With r²SCAN, we obtain for orthorhombic trinickel boride (Ni$_{3}$B) in Pnma, No. 62 (at a pressure of 6 GPa) an a of 5.116 Å, a cell parameter along the b axis of 6.505 Å, a c of 4.305 Å, a mass per unit volume of 8.665 g/cc, a mean distance to the closest neighbouring atom of 1.997 Å and a distance from nickel to the closest atom in its first coordination shell of 1.997 Å. When Ni3B (Pnma) is measured, a = 5.222, b = 6.617, c = 4.392 Å (polycrystal, 293 K, Guinier powder X-ray diffraction, on the paper's own axes). When Ni3B (Pnma) at ambient pressure is measured, the density is 8.17 g/cm³ (298 K).
With GGA-PBE, we obtain for ZnGePAs in R3m (-1% biaxial strain in the (0001) plane) an a of 3.951 Å, a c of 19.47 Å, a mass per unit volume of 4.618 g/cc, a mean distance to the closest neighbouring atom of 2.400 Å, a distance from arsenic to the closest atom in its first coordination shell of 2.386 Å and a distance from As to its farthest first-shell neighbor of 2.411 Å.
With GGA-PBEsol, we obtain for GeSn5N8 in F-43m an a of 8.917 Å, a mass per unit volume of 7.292 g/cc and a mean distance to the closest neighbouring atom of 2.055 Å.
Calculations on cubic Rb$_{3}$CrF$_{6}$ in Fm-3m, No. 225 with PBE+U yield an a of 9.214 Å. In the lab, it shows a = 9.03 Å (cubic high-temperature form).
Calculations on orthorhombic ScMnNi$_{2}$P$_{2}$ in Pmn2$_{1}$, No. 31 with GGA-PBEsol yield an a of 3.612 Å, a cell parameter along the b axis of 5.996 Å, a c of 6.879 Å, a mass per unit volume of 6.224 g/cc, a mean distance to the closest neighbouring atom of 2.334 Å and a distance from scandium to the closest atom in its first coordination shell of 2.534 Å.
Calculations on orthorhombic IrSbS in Pmn2$_{1}$, No. 31 with LDA yield an a of 3.818 Å, a cell parameter along the b axis of 4.866 Å, a c of 5.978 Å, a mass per unit volume of 10.35 g/cc and a mean distance to the closest neighbouring atom of 2.428 Å. Measurements on IrSbS (tolovkite, P213) find a density of 10.5 g/cm³.
With GGA-PBE, we obtain for tetragonal BaCaZr$_{2}$O$_{6}$ in P4/mmm, No. 123 (at a pressure of 12 GPa) an a of 4.093 Å, a c of 8.180 Å, a mass per unit volume of 5.524 g/cc, a mean distance to the closest neighbouring atom of 2.200 Å, a distance from oxygen to the closest atom in its first coordination shell of 2.002 Å and a distance from O to its farthest first-shell neighbor of 2.088 Å.
Calculations on ZrS2 in P21/c (-1.2% biaxial strain in the (001) plane) with GGA-PBEsol yield an a of 5.971 Å, a cell parameter along the b axis of 6.270 Å, a c of 6.370 Å, a mass per unit volume of 4.378 g/cc, a mean distance to the closest neighbouring atom of 2.507 Å and a distance from zirconium to the closest atom in its first coordination shell of 2.456 Å. As measured, unstrained ZrS2 (P-3m1) has a density of 3.82 g/cm³ (pycnometry).
With GGA-PBE, we obtain for rhombohedral ScIn$_{2}$GaO$_{6}$ in R3, No. 146 (ε$_{biax}$ = -3% in the (0001) plane) an a of 5.229 Å, a c of 14.78 Å, a mass per unit volume of 6.266 g/cc, a mean distance to the closest neighbouring atom of 2.019 Å, a distance from oxygen to the closest atom in its first coordination shell of 1.957 Å and a distance from O to its farthest first-shell neighbor of 2.285 Å.
With r²SCAN, we obtain for hexagonal SiPb in P6$_{3}$mc, No. 186 (at a pressure of 2 GPa) an a of 4.316 Å, a c of 7.112 Å, a mass per unit volume of 6.811 g/cc, a mean distance to the closest neighbouring atom of 2.648 Å and an average nearest-neighbor distance at the 4-coordinate Pb site of 2.651 Å.
Calculations on trigonal YGa$_{2}$Al$_{3}$N$_{6}$ in P3m1, No. 156 (ε$_{biax}$ = +2% in the (11-20) plane) with GGA-PBE yield an a of 3.292 Å, a c of 16.25 Å, a mass per unit volume of 4.352 g/cc, a mean distance to the closest neighbouring atom of 1.968 Å, a distance from gallium to the closest atom in its first coordination shell of 1.993 Å and a distance from Ga to its farthest first-shell neighbor of 2.019 Å.
With GGA-PBE, we obtain for trigonal FeCo$_{6}$Ni$_{5}$ in P3m1, No. 156 an a of 2.497 Å, a c of 24.33 Å, a mass per unit volume of 8.887 g/cc and a mean distance to the closest neighbouring atom of 2.469 Å.
With PBE+D3(BJ), we obtain for rhombohedral antimony telluride (Sb$_{2}$Te$_{3}$) in R-3m, No. 166 (at a pressure of 3 GPa) an a of 4.196 Å, a c of 29.18 Å, a mass per unit volume of 7.014 g/cc, a mean distance to the closest neighbouring atom of 2.998 Å, a distance from antimony to the closest atom in its first coordination shell of 2.972 Å and a distance from Sb to its farthest first-shell neighbor of 3.102 Å. Measurements on Sb2Te3 (rhombohedral, R-3m) at ambient pressure find a density of 6.52 g/cm³ (298 K). Measurements on Sb2Te3 (tetradymite, R-3m) at ambient pressure find a = 4.25, c = 30.3 Å (298 K).
With GGA-PBE, we obtain for monoclinic InGa$_{2}$AlP$_{4}$ in Pm, No. 6 (ε_[001] = -1%, uniaxial) an a of 6.525 Å, a cell parameter along the b axis of 3.972 Å, a c of 6.801 Å, a mass per unit volume of 3.817 g/cc, a mean distance to the closest neighbouring atom of 2.396 Å and a distance from gallium to the closest atom in its first coordination shell of 2.343 Å.
Calculations on B1 lanthanum monosulfide with GGA-PBEsol yield an a of 5.806 Å, a mass per unit volume of 5.803 g/cc and a mean distance to the closest neighbouring atom of 2.903 Å. In the lab, LaS (Fm-3m) shows a = 5.854 Å (cubic) and a density of 5.61 g/cm³ (cubic, 298 K).
Calculations on monoclinic Ge$_{3}$Si$_{8}$C in Cm, No. 8 (ε_[100] = -4.5%, uniaxial) with r²SCAN yield an a of 8.486 Å, a cell parameter along the b axis of 3.792 Å, a c of 15.06 Å, a mass per unit volume of 3.243 g/cc, a mean distance to the closest neighbouring atom of 2.212 Å and a distance from carbon to the closest atom in its first coordination shell of 1.934 Å.
Calculations on 4H-barium manganite (ε$_{biax}$ = +1.5% in the (11-20) plane) with GGA-PBEsol (remark: not the ground state) yield an a of 5.667 Å, a c of 9.321 Å, a mass per unit volume of 6.232 g/cc, a mean distance to the closest neighbouring atom of 2.092 Å, a distance from manganese to the closest atom in its first coordination shell of 1.905 Å and a distance from Mn to its farthest first-shell neighbor of 1.953 Å. Experiment gives unstrained BaMnO3 (β, hexagonal, P63/mmc) a = 5.669, c = 9.375 Å (X-ray diffraction) and a density of 6.11 g/cm³ (X-ray density).
Calculations on monoclinic MoSeTe in P2$_{1}$/m, No. 11 (ε$_{biax}$ = +0.8% in the (001) plane) with PBE+D3(BJ) yield an a of 6.340 Å, a cell parameter along the b axis of 3.310 Å, a c of 13.00 Å, a mass per unit volume of 7.469 g/cc, a mean distance to the closest neighbouring atom of 2.606 Å and a distance from molybdenum to the closest atom in its first coordination shell of 2.499 Å.
With GGA-PBEsol, we obtain for orthorhombic CoAgSi$_{2}$ in Pmn2$_{1}$, No. 31 (at a pressure of 3 GPa) an a of 3.126 Å, a cell parameter along the b axis of 5.670 Å, a c of 6.072 Å, a mass per unit volume of 6.881 g/cc, a mean distance to the closest neighbouring atom of 2.328 Å and a distance from silver to the closest atom in its first coordination shell of 2.391 Å.
With GGA-PBE, we obtain for PdNi7Ge7Si in Pm (+1.6% biaxial strain in the (001) plane) an a of 5.469 Å, a cell parameter along the b axis of 3.564 Å, a c of 11.59 Å, a mass per unit volume of 7.745 g/cc, a mean distance to the closest neighbouring atom of 2.374 Å and a distance from nickel to the closest atom in its first coordination shell of 2.302 Å.
Calculations on TiCoNi2Si8 in Cmmm with GGA-PBEsol yield an a of 7.214 Å, a cell parameter along the b axis of 12.39 Å, a c of 3.696 Å, a mass per unit volume of 4.514 g/cc and a mean distance to the closest neighbouring atom of 2.339 Å.
Calculations on monoclinic Ag$_{2}$In$_{2}$SeTe$_{3}$ in C2, No. 5 (ε$_{biax}$ = -2.4% in the (001) plane) with GGA-PBEsol yield an a of 13.63 Å, a cell parameter along the b axis of 6.187 Å, a c of 6.486 Å, a mass per unit volume of 6.134 g/cc, a mean distance to the closest neighbouring atom of 2.648 Å and a distance from tellurium to the closest atom in its first coordination shell of 2.714 Å.
With GGA-PBE, we obtain for tetragonal CaMnF$_{4}$ in I4/mcm, No. 140 an a of 5.460 Å, a c of 10.81 Å, a mass per unit volume of 3.526 g/cc, a mean distance to the closest neighbouring atom of 2.135 Å, a distance from manganese to the closest atom in its first coordination shell of 2.086 Å and a distance from Mn to its farthest first-shell neighbor of 2.086 Å.
With PBE+D3(BJ), we obtain for AsSbSTe2 in R3m (at 2 GPa) an a of 3.977 Å, a c of 27.80 Å, a mass per unit volume of 6.331 g/cc, a mean distance to the closest neighbouring atom of 2.806 Å, a distance from antimony to the closest atom in its first coordination shell of 2.820 Å and a distance from Sb to its farthest first-shell neighbor of 2.939 Å.